## PbMgIn2Br6 [R3]
r²SCAN+rVV10 shifted to the HSE06 gap results
refractive index at long wavelengths: 2.14
electronic permittivity: 4.57
refractive index at 589 nm: 2.25
birefringence at long wavelengths: 0.063
birefringence at 589 nm: 0.072
Abbe number: 14

## triclinic KFe2Cl6 [P-1, No. 2]
r²SCAN+U+rVV10 shifted to the HSE06 gap results
refractive index at long wavelengths: 1.86
electronic permittivity: 3.47
refractive index at 589 nm: 1.98
birefringence at long wavelengths: 0.063
birefringence at 589 nm: 0.208
onset of direct absorption at 1 per μm: 1.90 eV

## strontium ye'elimite (Sr4Al6O12(SO4)) [I-43m, No. 217]
r²SCAN shifted to the HSE06 gap results
refractive index at long wavelengths: 1.55
electronic permittivity: 2.41
refractive index at 589 nm: 1.56
Abbe number: 65
onset of direct absorption at 1 per μm: 6.63 eV
calculated onset above band gap: 0.92 eV

## Cu2O(SeO3) [P21/c]
r²SCAN shifted to the HSE06 gap results
refractive index at long wavelengths: 2.03
electronic permittivity: 4.10
refractive index at 589 nm: 2.09
birefringence at long wavelengths: 0.032
birefringence at 589 nm: 0.037
Abbe number: 19

## triclinic MnInO3 [P-1, No. 2]
r²SCAN+U shifted to the HSE06 gap results
refractive index at long wavelengths: 2.12
electronic permittivity: 4.50
refractive index at 589 nm: 2.20
birefringence at long wavelengths: 0.239
birefringence at 589 nm: 0.272
Abbe number: 19

## monoclinic NaLiFeCl5 [C2/c, No. 15]
r²SCAN+U+rVV10 shifted to the HSE06 gap results
refractive index at long wavelengths: 1.78
electronic permittivity: 3.18
refractive index at 589 nm: 1.87
birefringence at long wavelengths: 0.040
birefringence at 589 nm: 0.070
Abbe number: 8.8

## monoclinic C14H10Cl3NO4 [C2, No. 5]
r²SCAN+rVV10 shifted to the HSE06 gap results
refractive index at long wavelengths: 1.78
electronic permittivity: 3.16
refractive index at 589 nm: 1.82
birefringence at long wavelengths: 0.352
birefringence at 589 nm: 0.400
Abbe number: 22

## triclinic CuS6Br2 [P-1, No. 2]
r²SCAN+rVV10 shifted to the HSE06 gap results
refractive index at long wavelengths: 2.56
electronic permittivity: 6.53
refractive index at 589 nm: 2.63
birefringence at long wavelengths: 0.546
birefringence at 589 nm: 0.759
onset of direct absorption at 1 per μm: 1.58 eV

## Cs2SiF6 [Fm-3m]
r²SCAN shifted to the HSE06 gap results
refractive index at long wavelengths: 1.42
electronic permittivity: 2.02
refractive index at 589 nm: 1.43
Abbe number: 110
onset of direct absorption at 1 per μm: 9.90 eV
calculated onset above band gap: 0.57 eV
experiment: refractive index 1.38 (at 589.3 nm)

## gamma′-V2O5
r²SCAN shifted to the HSE06 gap results
refractive index at long wavelengths: 2.24
electronic permittivity: 5.01
refractive index at 589 nm: 2.37
birefringence at long wavelengths: 0.118
birefringence at 589 nm: 0.186
Abbe number: 11
experiment: V2O5 (Pmmn): refractive index 2.42, electronic permittivity 4

## tetragonal BaSrNi4V4O16 [I-4c2, No. 120]
r²SCAN+U shifted to the HSE06 gap results
refractive index at long wavelengths: 2.12
electronic permittivity: 4.50
refractive index at 589 nm: 2.19
birefringence at long wavelengths: 0.035
birefringence at 589 nm: 0.038
Abbe number: 23

## C26H6F4N4S4 [P-1]
r²SCAN+rVV10 shifted to the HSE06 gap results
refractive index at long wavelengths: 2.65
electronic permittivity: 7.04
birefringence at long wavelengths: 1.222
birefringence at 589 nm: 1.744
onset of direct absorption at 1 per μm: 0.72 eV
calculated onset above band gap: 0.02 eV

## orthorhombic Sr(OH)2·H2O [Pmc21, No. 26]
r²SCAN+rVV10 shifted to the HSE06 gap results
refractive index at long wavelengths: 1.59
electronic permittivity: 2.53
refractive index at 589 nm: 1.60
birefringence at long wavelengths: 0.027
birefringence at 589 nm: 0.028
Abbe number: 71

## trigonal Sr2PoBr2 [P-3m1, No. 164]
r²SCAN+rVV10 shifted to the HSE06 gap results
refractive index at long wavelengths: 2.12
electronic permittivity: 4.48
refractive index at 589 nm: 2.23
birefringence at long wavelengths: 0.050
birefringence at 589 nm: 0.074
Abbe number: 13

## trigonal RbTlRuBr6 [P312, No. 149]
r²SCAN+rVV10 shifted to the HSE06 gap results
refractive index at long wavelengths: 2.58
electronic permittivity: 6.67
birefringence at long wavelengths: 0.836
birefringence at 589 nm: 1.793
onset of direct absorption at 1 per μm: 1.38 eV
calculated onset above band gap: 0.16 eV

## triclinic C17H16N2O [P1, No. 1]
r²SCAN+rVV10 shifted to the HSE06 gap results
refractive index at long wavelengths: 1.78
electronic permittivity: 3.16
refractive index at 589 nm: 1.82
birefringence at long wavelengths: 0.138
birefringence at 589 nm: 0.151
Abbe number: 28